DFT results

Ag5Hf [P4/mmm] (biaxially strained by +1% in the (001) plane) was studied in optB88-vdW, where its atomic volume equals 18.9 Å3/atom.

Within r2SCAN, TiCrRu5Ir [Amm2] is found to have an atomic volume of 13.6 Å3/atom.

rutile VO2 [P42/mnm] (at 10 GPa) was studied in PBEsol, where its atomic volume equals 9.3 Å3/atom. In the lab, VO2 (P42/mnm) at ambient pressure shows a volume of 9.77 Å³/atom (diffraction).

Within SevenNet-0 (machine-learned potential), SrMgSn3 [I-4m2] is found to have an atomic volume of 30.6 Å3/atom.

CdBePo2 [Pmn21] was studied in PET-MAD-S 1.6 (machine-learned potential), where its atomic volume equals 30.9 Å3/atom.

Ni5Co [P4/mmm] (uniaxial strain ε = +0.8% along [110]) was studied in r2SCAN, where its atomic volume equals 10.6 Å3/atom.

Within r2SCAN, ordered In0.6Al0.4P0.8Sb0.2 [Imm2] (uniaxial strain ε = -1.6% along [100]) is found to have an atomic volume of 25.0 Å3/atom.

CdCu [Pnma] was studied in LDA, where its atomic volume equals 14.6 Å3/atom.